First-principles data

| compound | symmetry | system | functional | remark | result | expt. |
|---|---|---|---|---|---|---|
| Pb4S3Se | R-3m | -1.6% uniaxial strain along [0001] | PBE | - | volume per atom 28 Å³ per atom | - |
| tetragonal KYSi₂O₆ | I4̄2m, tetragonal | - | PBEsol | - | calculated density 4.949 g/cm3; ⟨dNN⟩ 1.934 Å; lattice parameter a 5.073 Å; c lattice constant 7.306 Å; mean distance d_avg of the 6 nearest atoms from the Si site 1.814 Å | - |
| monoclinic PbSeO₄ | C2/c, monoclinic | - | revPBE | - | ΔEf -0.6 eV/atom | PbSeO4 (orthorhombic): formation enthalpy = -617 kJ/mol |
| tetragonal Sr₄Al₂TaNbO₁₂ | I4/mmm, tetragonal | - | HSE06@PBE | - | calculated bandgap energy 2.8 eV | - |
| ZnS | P63mc | - | PBEsol | - | electron effective mass 0.17 m_0 | ZnS (hexagonal (C6v)): electron mass = 0.28 m_e (single crystal) |
| orthorhombic Hf₂Mo₂CN | Cmmm, orthorhombic | under biaxial strain of +2% in the (010) plane | PBEsol | - | volume per atom 14 Å³ per atom | - |
| trigonal Ge₂Pb₅C₅ | P3m1, trigonal | at 1 GPa | PBEsol | - | volume per atom 18 Å³ per atom | - |
| orthorhombic BaSrTa₂O₆ | Amm2, orthorhombic | - | PBEsol | - | calculated density 8.536 g/cm3; ⟨dNN⟩ 2.164 Å; lattice parameter a 7.715 Å; unit-cell parameter b 3.162 Å; c lattice constant 10.89 Å; mean distance d_avg of the 6 nearest atoms from the Ta site 2.064 Å | - |
| monoclinic NbTi₃O₈ | C2/m, monoclinic | - | rev-vdW-DF2 | doubtful | density of states N(E) averaged over approximately EF ± 0.4 eV 0.362 states/eV per atom | - |
| orthorhombic TiTaCo₂Si₂ | Pmn2₁, orthorhombic | uniaxial [001] strain of +1% | MACE-MPA-0 (machine-learned potential) | - | strain-induced change in total energy 1.012 meV/atom; uniaxial stress (tension positive) 2.460 GPa | - |
| HgZn3S2Se2 | P3m1 | - | PBE+D3 | doubtful: the gap is so narrow that the bands may be inverted | electron effective mass 0.06 m_0 | - |
| orthorhombic ordered PtSn₀.₅Si₀.₅ | Pmn2₁, orthorhombic | - | r2SCAN | - | lattice parameter a 3.601 Å; unit-cell parameter b 6.288 Å; c lattice constant 6.111 Å; calculated density 12.89 g/cm3; ⟨dNN⟩ 2.538 Å | - |
| cubic K₂WO₄ | Fd3̄m, cubic | - | PET-OMat-S (machine-learned potential) | - | compression modulus 37 GPa | - |
| γ-CuCl | - | - | GW (G0W0@PBEsol) | - | calculated lowest direct bandgap 1.680 eV | band gap = 3.39 eV (2 K) |
| corundum-type In2O3 | R-3c | +2% biaxial strain in the (0001) plane, other dimensions held | PBE | - | calculated lowest direct bandgap 1.051 eV | unstrained In2O3 (cubic, Ia-3): band gap = 2.8 eV (direct) |
| hexagonal IrCo | P6₃/mmc, hexagonal | under biaxial strain of +2.4% in the (0001) plane | LDA | not the ground state | density of states N(E) averaged over approximately EF ± 0.2 eV 1.516 states/eV per atom; average electron speed at the Fermi level 2.986 10⁵ m/s; electron spin polarization in an energy window around EF -7.16 %; maximum site-projected spin moment 1.421 μB | - |